ReMoO<sub>6</sub> (P42<sub>1</sub>2, no. 90) by LDA => a-axis lattice constant 5.255 Å, unit cell dimension c 7.511 Å, density 6.054 g cm⁻³, average nearest-neighbor distance 1.851 Å
WSSe (P-3m1, no. 164) by LDA => calculated E<sub>gap</sub> 0.65 eV; vs lab value: WSSe (P3m1): optical gap = 1.89 eV (film, 1 layer, 4 K, reflectance contrast and photoluminescence)
YAl<sub>3</sub>O<sub>6</sub> (R-3, no. 148) by MACE-MPA-0+D3(BJ) (machine-learned potential) => lowest zone-center optical phonon frequency (negative if imaginary) 149.5 cm⁻¹
Nb (Im-3m), at 8 GPa by PBE => a-axis lattice constant 3.259 Å, density 8.913 g cm⁻³, average nearest-neighbor distance 2.822 Å, shortest center-to-vertex distance in the Nb coordination polyhedron 2.822 Å, maximum distance from Nb to its first-shell neighbors 2.822 Å, ΔV/V<sub>0</sub> -4.165 %; vs lab value: Nb (bc cubic, Im-3m) at ambient pressure: density = 8.57 g/cm³ (293 K); Nb (bcc, Im-3m) at ambient pressure: a = 3.3 Å (293 K)
CdP<sub>2</sub> (Pa-3, no. 205) by r2SCAN => average volume per atom 21.5 Å3/atom; vs lab value: CdP2 (Pna21): volume = 23.07 Å³/atom (diffraction)
LiInO<sub>2</sub> (R-3m, no. 166), ε = +1.5% along [0001], all other strain components zero by PBEsol => strain energy per atom 0.802 meV per atom, longitudinal stress in uniaxial tension (+) or compression (−) 2.092 GPa
WMo<sub>3</sub>Se<sub>2</sub>Te<sub>6</sub> (Imm2, no. 44) by rVV10 => a-axis lattice constant 3.536 Å, cell length b 28.18 Å, unit cell dimension c 6.114 Å, density 7.607 g cm⁻³, average nearest-neighbor distance 2.702 Å, shortest center-to-vertex distance in the W coordination polyhedron 2.752 Å
tetragonal WSi<sub>2</sub>, -3% uniaxial deformation along [100] by MACE-MPA-0 (machine-learned potential) => lowest zone-center optical phonon frequency (negative if imaginary) 248.7 cm⁻¹
rock-salt NbC (Fm-3m, no. 225), under 3 GPa pressure by PBEsol (remark: without LO-TO splitting) => maximum zone-center phonon frequency (no LO-TO splitting) 554 cm⁻¹; vs lab value: NbC (Fm-3m) at ambient pressure: zone-centre TO phonon = 17 THz (zone-centre optical mode, TO and LO not distinguished)
Bi<sub>3</sub>SbSe<sub>3</sub>Te<sub>3</sub> (Cm, no. 8), biaxially strained by +1% in the (001) plane by r2SCAN => strain energy per atom 0.807 meV per atom, average of the two in-plane principal stresses (tension taken as positive) 0.413 GPa
GeSi2N4 (Pm) by PBE+D3(BJ) => electron band mass 0.45 m_e
Ga<sub>5</sub>Al<sub>2</sub>N<sub>7</sub> (R-3m, no. 166) by PBE => average volume per atom 9.4 Å3/atom
Cu<sub>4</sub>SnN<sub>4</sub> (P-43m, no. 215) by r2SCAN (remark: doubtful) => formation energy 0.67 eV atom⁻¹
LuTaO<sub>4</sub> (P-4m2, no. 115), under 1.5 GPa pressure by revPBE => calculated direct band gap 2.678 eV
Th2Pd (I4/mcm) by r2SCAN+rVV10 => average volume per atom 26.2 Å3/atom; vs lab value: volume = 26.48 Å³/atom (diffraction)
TlGaPAs (Pmm2, no. 25), biaxially strained by +0.75% in the (001) plane by PBEsol (remark: without LO-TO splitting) => maximum zone-center phonon frequency (no LO-TO splitting) 306 cm⁻¹
MnFe<sub>2</sub>Ni<sub>9</sub> (Cmmm, no. 65), biaxially strained by +1.5% in the (100) plane by LAK => DOS near E<sub>F</sub> (about ±0.4 eV) 0.412 states/eV per atom, spin polarization near E<sub>F</sub> -38.57 %, highest spin magnetic moment among all atomic sites 3.660 μ_B
M'-YTaO<sub>4</sub>, biaxially strained by +1.2% in the (001) plane by PBEsol => reciprocal of the direction-averaged inverse hole effective mass 1.931 m_e, strain energy per atom 2.698 meV per atom, average of the two in-plane principal stresses (tension taken as positive) 3.115 GPa
TaIrCo<sub>2</sub> (P4/mmm, no. 123) by PBEsol => C<sub>13</sub> 202.1 GPa, C<sub>33</sub> 445.6 GPa, C<sub>44</sub> 207.8 GPa, Voigt-Reuss-Hill Poisson ratio ν<sub>VRH</sub> 0.265, polycrystalline P-wave velocity 5.689 km s⁻¹, transverse sound velocity v<sub>t</sub> of the polycrystalline aggregate 3.219 km s⁻¹
MgTe (P6<sub>3</sub>mc, no. 186), under 4.5 GPa pressure by PBE => electron band mass 0.18 m_e
CoAg (R-3m, no. 166), spin-paired calculation by r2SCAN (remark: doubtful) => DOS near E<sub>F</sub> (about ±0.4 eV) 1.819 states/eV per atom
RuMnO<sub>4</sub> (Pmmm, no. 47), (001) plane strained biaxially by -3%, remaining dimensions unchanged by PBEsol => average nearest-neighbor distance 1.854 Å, shortest center-to-vertex distance in the Ru coordination polyhedron 1.876 Å, maximum distance from Ru to its first-shell neighbors 1.919 Å
KMgSb (P4/nmm, no. 129), biaxially strained by -3% in the (110) plane by PBEsol (remark: doubtful) => reciprocal of the direction-averaged inverse hole effective mass 0.520 m_e
In<sub>5</sub>P<sub>2</sub>As<sub>2</sub>Sb (R3m, no. 160) by MACE-MPA-0+D3(BJ) (machine-learned potential) (remark: without LO-TO splitting) => maximum zone-center phonon frequency (no LO-TO splitting) 318 cm⁻¹
In<sub>5</sub>As<sub>2</sub>Sb<sub>3</sub> (R3m, no. 160), under 2 GPa pressure by PBE => a-axis lattice constant 4.505 Å, unit cell dimension c 55.05 Å, density 5.607 g cm⁻³, average nearest-neighbor distance 2.728 Å, shortest center-to-vertex distance in the Sb coordination polyhedron 2.792 Å, maximum distance from Sb to its first-shell neighbors 2.840 Å
Cu2FeSnS4 (Fmm2), +1.5% biaxial strain in the (001) plane by PBE => a-axis lattice constant 7.844 Å, cell length b 7.852 Å, unit cell dimension c 10.53 Å, density 4.402 g cm⁻³, average nearest-neighbor distance 2.332 Å, shortest center-to-vertex distance in the Fe coordination polyhedron 2.299 Å; vs lab value: unstrained Cu2FeSnS4 (stannite, I-42m): density = 4.4 g/cm³ (average for mineral)
NbO2 (Pa-3), on the lattice of RuO2 by LDA => DOS near E<sub>F</sub> (about ±0.4 eV) 0.586 states/eV per atom
InGa<sub>2</sub>N<sub>3</sub> (Cm, no. 8) by PET-MAD-S 1.6+D3(BJ) (machine-learned potential) => formation energy -0.48 eV atom⁻¹
PtCu (Pm-3m, no. 221) by MEAM (force field) => energy relative to the Amm2 phase -62.72 meV per atom
Ba<sub>2</sub>BiTaO<sub>6</sub> (R-3, no. 148), (0001) plane strained biaxially by -3%, remaining dimensions unchanged by vdW-DF2 => electron band mass 0.49 m_e
chalcopyrite CdSnAs<sub>2</sub> by PBEsol => lowest zone-center optical phonon frequency (negative if imaginary) 38.97 cm⁻¹
FeCoGa<sub>2</sub> (P4/mmm, no. 123) by PBE => DOS near E<sub>F</sub> (about ±0.2 eV) 0.726 states/eV per atom, avg. Fermi velocity v<sub>F</sub> 2.710 10⁵ m/s, spin polarization near E<sub>F</sub> -56.45 %, highest spin magnetic moment among all atomic sites 0.583 μ_B